Crystal  Space group  Case  Functional  Average volume per atom [Å³/atom]  measured
theta-Al2O3  -  +2.4% [100] uniaxial strain  rigid-ion Morse (force field)  9.0  unstrained Al2O3 (C2/m): volume = 9.37 Å³/atom (diffraction)
alpha-KrF2  -  under 4 GPa  vdW-DF2  16.5  -
NaLiBeGeSe4  I-4  +0.5% [001] uniaxial strain  PET-MAD-S 1.6 (machine-learned potential)  23.2  -
Gd2CoAl4Pb2  I4/mmm  -  MACE-MPA-0 (machine-learned potential)  21.4  -
NaFeP  P4/nmm  -  r2SCAN-L  15.7  -
PbCd2SSe2  Cm  -  PET-OMat-S+D3(BJ) (machine-learned potential)  30.7  -
BiSbOTe2  Cmc21  -  DFT-r2SCAN  28.3  -
Ga2PSb  P3m1  -  DFT-r2SCAN  24.4  -
Y3P2Bi  P-3m1  at 2 GPa  SevenNet-0 (machine-learned potential)  24.6  -
La5CSe4  I4  -  BLYP  29.1  -
SiSn  I-4  -1.6% (001) biaxial strain  GFN1-xTB (tight binding)  26.4  -
zircon-type BiVO4  -  +2.25% [001] uniaxial strain  DFT (LDA)  14.0  unstrained BiVO4 (I41/amd): volume = 14.63 Å³/atom (diffraction)
C6H18B3Cl6N3Si3  R3c  -  HSE06+D3(BJ)  12.8  volume = 13.68 Å³/atom (diffraction)
Fe4CoNi3B4  Amm2  -  DFT-r2SCAN  8.9  -
MgHg2S3  Cc  -  DFT-r2SCAN  24.9  -
Sc5RhAu4  P4/mmm  -  DFT-PBEsol  18.4  -